First-principles data

When tolbachite (CuCl2) (C2/m) is calculated with PBE0, the largest single-site spin moment (m_max) is 0.656 μB. As measured, CuCl2 (C2/m) has an ordered moment of 0.5 μB (monoclinic layered, for Cu, 2 K, neutron powder diffraction).
When Co substituting for Fe in epsilon-FeSi (P213) (12.5% Co) is calculated with GGA-PBEsol, the largest single-site spin moment (m_max) is 0.202 μB.